Formula  Symmetry  Theory  Remark  Formation energy [eV per atom]  expt.
Cd3Zn2SSe4  R3m  r²SCAN  -  -0.79  -
InAl2GaP2Sb2  P1  r²SCAN  -  -0.38  -
Cs3KAg2As2  Pm  HSE06  -  -0.41  -
indium selenide (In3Se4)  R-3m  rVV10  -  -0.48  -
Bi2Te2Se  P21/m  BLYP  doubtful: it includes the strain energy of another functional's geometry  -0.13  Bi2Te2Se (R-3m): formation enthalpy = -102 kJ/mol (at 298 K, by electromotive force measurements)
manganese germanide (Mn3Ge2)  R-3m  r²SCAN  doubtful  -0.08  -
Mg2Sc2Pd3Pt9  I4/mmm  MS1  doubtful: it includes the strain energy of another functional's geometry  -0.83  -
intermetallic CoNi4Al5  C2/m  SCAN+rVV10  doubtful: it includes the strain energy of another functional's geometry  -0.75  -